Hg₃S₂Cl₂ (C2/m) by hybrid DFT (HSE06) -> calculated minimum direct band gap 3.26 eV [measured: Hg3S2Cl2 (Pm-3n): band gap = 2.56 eV (powder, 295 K, diffuse reflectance)]
Si2O3F2 (I213) by hybrid DFT (HSE06) -> calculated minimum direct band gap 8.39 eV
MgCd₂TeS₂ (I-4m2) by hybrid DFT (HSE06) -> calculated minimum direct band gap 1.84 eV
NaMgVO₄ (Cmcm) by hybrid DFT (HSE06) -> calculated minimum direct band gap 5.33 eV
K₂HgSnTe₄ (I-42m) by hybrid DFT (HSE06) -> calculated minimum direct band gap 1.58 eV, density 5.31 g/cm^3, energy relative to competing phases -8 meV/atom
Na₂YbCdSb₂ (Pmc2₁) by hybrid DFT (HSE06) -> calculated minimum direct band gap 0.82 eV
Ba₂LaBiO₆ (R-3) by hybrid DFT (HSE06) -> calculated minimum direct band gap 3.81 eV [measured: Ba2LaBiO6 (monoclinic double perovskite, C2/m): optical gap = 1.77 eV (powder, diffuse reflectance)]
CsMnO₄ (caesium permanganate) (Pnma) by r2SCAN+U -> calculated minimum direct band gap 2.46 eV
Rb2AuBr (P4/mmm) by hybrid DFT (HSE06) -> calculated minimum direct band gap 2.98 eV
Ag2YBiS4 (R-3m) by hybrid DFT (HSE06) -> calculated minimum direct band gap 2.01 eV
SrCuScS₃ (Cmcm) by hybrid DFT (HSE06) -> calculated minimum direct band gap 2.13 eV
CeNb₃O₉ (Ima2) by r2SCAN+U -> calculated minimum direct band gap 0.36 eV
BaY₂PdO₅ (P4/mbm) by hybrid DFT (HSE06) -> calculated minimum direct band gap 4.05 eV
KBaLaI6 (P-31c) by hybrid DFT (HSE06) -> calculated minimum direct band gap 4.40 eV
ordered K₀.₂₅Na₀.₇₅Cl (Pm-3m) by r2SCAN0 -> calculated minimum direct band gap 7.37 eV, density 2.10 g/cm^3, energy relative to competing phases 48 meV/atom
NaLiBi₂O₄ (C2) by hybrid DFT (HSE06) -> calculated minimum direct band gap 2.34 eV
SbAsTeSe₂ (R3m) by HSE06+D3 -> calculated minimum direct band gap 0.20 eV, density 6.43 g/cm^3, energy relative to competing phases 7 meV/atom
Mg₄Sb₂S (R3m) by hybrid DFT (HSE06) -> calculated minimum direct band gap 1.05 eV
Cu₂ZnB₂S₅ (C222₁) by hybrid DFT (HSE06) -> calculated minimum direct band gap 3.17 eV
Li₄Nb₃O₆F₃ (P-62m), treated as non-magnetic by DFT (r2SCAN) -> calculated minimum direct band gap 0.49 eV
Li₂FeF₄ (C2/m) by r2SCAN+U -> calculated minimum direct band gap 3.14 eV
Na₃BO₃ (trisodium orthoborate) (Pmmn) by hybrid DFT (HSE06) -> calculated minimum direct band gap 4.49 eV, density 2.39 g/cm^3, energy relative to competing phases 105 meV/atom
MgGeO2 (C2/c) by r2SCAN+U -> calculated minimum direct band gap 2.19 eV
γ-CuBr (F-43m) by hybrid DFT (HSE06) -> calculated minimum direct band gap 2.20 eV [measured: band gap = 3.07 eV (1.6 K)]